First-principles data

## CaH2 in Fm-3m, -0.5% biaxial strain in the (001) plane
mBEEF results
V/N: 14 Å³/atom
experimental value: unstrained CaH2 (Pnma): volume 12.23 Å³/atom (293 K, diffraction)

## tetragonal Ru4IrRhSi2 in P-4m2, no. 115
r²SCAN results
V/N: 14 Å³/atom

## orthorhombic Zr3CdC in Cmcm, no. 63
r²SCAN results
V/N: 19 Å³/atom

## tetragonal MnPt3Ni4 in P4/mmm, no. 123
GGA-PBEsol results
remark: not the ground state
V/N: 13 Å³/atom

## monoclinic Sn3Pb3STe5 in Cm, no. 8, (001)-plane biaxial strain: -0.8%
r²SCAN results
V/N: 33 Å³/atom

## Hf5Mn4Cu in P4/mmm, -2.4% uniaxial strain along [110]
MACE-MPA-0 (machine-learned potential) results
V/N: 16 Å³/atom

## tetragonal Ir2Si3 in P-4c2, no. 116
r²SCAN results
V/N: 14 Å³/atom

## monoclinic BaAg2SnSSe3 in Cm, no. 8
MACE-MPA-0 (machine-learned potential) results
V/N: 28 Å³/atom

## tetragonal Ti3Mo2Al in P4/mmm, no. 123, at 8 GPa
MACE-MPA-0 (machine-learned potential) results
V/N: 15 Å³/atom

## Sr3SnHf2O9 in P4/mmm, at 1.5 GPa
r²SCAN results
V/N: 14 Å³/atom

## cubic CoO in Fm-3m, no. 225, (110)-plane biaxial strain: +1.6%
PET-OMat-S (machine-learned potential) results
remark: not the ground state
V/N: 10 Å³/atom
experimental value: unstrained CoO (Fm-3m): volume 9.65 Å³/atom (diffraction)

## orthorhombic CF3I in Cmce, no. 64
r2SCAN+rVV10 results
V/N: 20 Å³/atom

## tetragonal MgSc2GeN4 in I-42m, no. 121, under uniaxial strain of -1% in the [100] direction
MACE-MPA-0 (machine-learned potential) results
V/N: 14 Å³/atom

## TaGeW2Si2 in Amm2, at 20 GPa
HSEsol results
V/N: 14 Å³/atom

## orthorhombic V3PtB4 in Pmmm, no. 47, (001)-plane biaxial strain: +3%
r²SCAN results
V/N: 10 Å³/atom

## rhombohedral SrIn2SnO6 in R-3, no. 148
GGA-PBEsol results
V/N: 16 Å³/atom

## tetragonal InSbS2 in P4/mmm, no. 123
GAM results
V/N: 25 Å³/atom

## tetragonal MgCo2Pb in P4/mmm, no. 123
GGA-PBEsol results
V/N: 15 Å³/atom

## hexagonal HfTiGe in P-62m, no. 189, under uniaxial strain of -1% in the [11-20] direction
PET-MAD-S 1.6 (machine-learned potential) results
V/N: 18 Å³/atom

## Cu2CdSiSeS3 in P1
GGA-PBEsol results
V/N: 20 Å³/atom

## PtPdGeSi in Pm
SevenNet-0 (machine-learned potential) results
V/N: 16 Å³/atom

## orthorhombic MgGa2GeN4 in Pmm2, no. 25
LDA results
V/N: 11 Å³/atom

## tetragonal CeAgCd2 in P42/mmc, no. 131
GGA-PBEsol results
V/N: 23 Å³/atom

## cubic TiS2 in Fd-3m, no. 227, under uniaxial strain of -0.8% in the [001] direction
WC results
V/N: 19 Å³/atom
experimental value: unstrained TiS2 (C2/m): volume 39.12 Å³/atom (diffraction)